{"compound": "Cu2CdGeSeS3", "space_group": "P1", "system": "P1 order with 50% unlike pairs", "method": "PBEsol", "V/N [Å³/atom]": 20.1}
{"compound": "Cd₂Zn₃S₂Te₃", "space_group": "R3m, No. 160", "system": "under biaxial strain of +2% in the (0001) plane", "method": "PBEsol", "V/N [Å³/atom]": 27.3}
{"compound": "IrCo₂Cu₂Al", "space_group": "Imm2, No. 44", "system": "at 12 GPa", "method": "PET-OMat-S (machine-learned potential)", "V/N [Å³/atom]": 11.8}
{"compound": "Sr₂Pd₄As₃", "space_group": "I4̄m2, No. 119", "method": "vdW-DF3-opt1", "V/N [Å³/atom]": 20.6}
{"compound": "SeO₃", "space_group": "Cmcm, No. 63", "system": "at 2 GPa", "method": "HSE06+D3", "V/N [Å³/atom]": 17.4, "measured": "SeO3 (P-421c) at ambient pressure: volume 15.32 Å³/atom (diffraction)"}
{"compound": "VMn₂GaO₆", "space_group": "R3, No. 146", "system": "under biaxial strain of -1.6% in the (0001) plane", "method": "r²SCAN", "V/N [Å³/atom]": 9.9}
{"compound": "NbWMo₂Rh₂", "space_group": "Imm2, No. 44", "method": "r²SCAN", "V/N [Å³/atom]": 15.7}
{"compound": "NiCuAl2", "space_group": "Cmme", "method": "r²SCAN+rVV10", "V/N [Å³/atom]": 12.4}
{"compound": "PbHg₂Te₃", "space_group": "P3̄m1, No. 164", "system": "at 1 GPa", "method": "HSE06", "V/N [Å³/atom]": 29.4}
{"compound": "Ga₂Al₂P₃Sb", "space_group": "Cm, No. 8", "method": "PBEsol+D3", "V/N [Å³/atom]": 22.0}
{"compound": "HfWO₅", "space_group": "Pm, No. 6", "system": "under biaxial strain of +1% in the (001) plane", "method": "r²SCAN", "V/N [Å³/atom]": 13.0}
{"compound": "Ti2Mo3", "space_group": "C2/m", "method": "MACE-MPA-0 (machine-learned potential)", "V/N [Å³/atom]": 15.8}